DFT results

formula & symmetry & system & experiment & theory & result \\
\hline
In2CS & I-42d, no. 122 & - & - & DFT-HSE06 & mean atomic volume 21 Å3/atom \\
hexachlorobenzene (C6Cl6) & - & - & - & HSE06+D3 & shortest C–X distance (X in the first shell) 1.397 Å; longest C–X distance (X = first-shell neighbor) 1.397 Å \\
calcium zinc oxide Ca4ZnO5 & I4, no. 79 & - & - & DFT-PBEsol & mean atomic volume 13 Å3/atom \\
barium tin sulfide BaSn3S4 & Cmmm, no. 65 & - & - & DFT-PBEsol & frequency of the lowest Γ-point optical mode (negative values denote imaginary frequencies) -129.3 cm^-1 \\
BaLaTe2F & P4/nmm & - & - & MN15 & calculated Eg (direct) 1.756 eV \\
CaCdOS & P63mc & +0.5% uniaxial strain along [0001] & - & DFT (LDA) & hole conductivity effective mass (directional harmonic mean) 0.486 m_e \\
La2Sc4Sb2S & Cm, no. 8 & - & - & MACE-MPA-0 (machine-learned potential) & formation enthalpy -0.9 eV atom⁻¹ \\
Co2Au10InSn3 intermetallic & Cm, no. 8 & AFM, alternating (110) planes & - & DFT-HSE06 & mean atomic volume 18 Å3/atom \\
ZrCrSi4C6 & Pmm2, no. 25 & - & - & DFT-r2SCAN & DOS near EF (about ±0.4 eV) 0.145 states/eV per atom; degree of spin polarisation around EF 58.86 %; maximum spin magnetic moment on a single atom 2.114 μ_B \\
In2GaBN4 & I-42m, no. 121 & - & - & DFT-r2SCAN & C33 305.5 GPa; C44 120.5 GPa; Poisson's ratio (Hill) 0.281; vL (polycrystal) 6.988 km/s; transverse elastic wave velocity in the polycrystal 3.856 km/s; θD from elastic constants 566.0 K \\
CaPt2Au4 intermetallic & I4/mmm, no. 139 & uniaxial strain ε = +1.2% along [110] & - & DFT-PBEsol & mean atomic volume 18 Å3/atom \\
manganese palladium nitride MnPdN2 & I-42d, no. 122 & under uniaxial strain of -3.6% in the [100] direction, other dimensions fixed & - & WC & calculated band-gap energy 0.0 eV \\
Zr3Si & Pmmn & - & Zr3Si (Ti3P type, P42/n): band gap = 0 eV (a metal, no gap) & DFT-r2SCAN & calculated band-gap energy 0.0 eV \\
stannite-type Cu2ZnGeSe4 & - & - & Cu2ZnGeSe4 (I-4): band gap = 1.38 eV (powder, diffuse reflectance) & PBE0-1/3 & calculated Eg (direct) 2.220 eV \\
lutetium gallium chloride LuGaCl6 & C2, no. 5 & keeping the InGaCl6 lattice & - & DFT-PBEsol & calculated band-gap energy 3.5 eV \\
NaCl-type MgTe & - & uniaxial strain ε = +0.5% along [001] & - & M11 & strong-absorption onset (α = 10 μm⁻¹) 8.107 eV; reflectivity at 589 nm 12.88 %; RI at 589 nm 2.119; Im(ñ) at 589 nm 0.000; RI at 193 nm 2.546; Im(ñ) at 193 nm 0.000 \\
OF2 & I41/amd, no. 141 & at 0.5 GPa & - & HSE06+D3(BJ) & calculated band-gap energy 5.6 eV \\
CaAu4In2 intermetallic & I4/mmm, no. 139 & -3% isotropic strain within the (100) plane & - & DFT-r2SCAN & c-axis lattice parameter 5.592 Å; mass per unit volume 12.45 g/cc; average nearest-neighbor distance 2.806 Å; shortest Au–X distance (X in the first shell) 2.768 Å; strain perpendicular to the (100) plane 3.144 % \\
Mg2CdGeO4 & Cm, no. 8 & - & - & DFT-r2SCAN & effective mass of electrons 0.50 m_e \\
Ta2W9Mo intermetallic & P-3m1, no. 164 & -1.6% isotropic strain within the (11-20) plane & - & DFT-PBEsol & calculated band-gap energy 0.0 eV \\
cesium potassium phosphide CsK5P2 & P3m1, no. 156 & - & - & PBEsol+D3(BJ) & mean atomic volume 33 Å3/atom \\
ZrNbSi2Bi2 & P4mm, no. 99 & uniaxial strain ε = +2.4% along [001] & - & DFT-r2SCAN & calculated band-gap energy 0.0 eV \\
MgHgCdTe3 & P3m1 & - & - & DFT-r2SCAN & mass per unit volume 5.719 g/cc; average nearest-neighbor distance 2.821 Å; cell length a 4.624 Å; c-axis lattice parameter 22.58 Å; ⟨dNN⟩ (Te site, 4-fold coordination) 2.829 Å \\
La2STeH2 & P-3m1, no. 164 & under uniaxial strain of +3% in the [1-100] direction, other dimensions fixed & - & evGW0@r²SCAN & calculated Eg (direct) 3.107 eV \\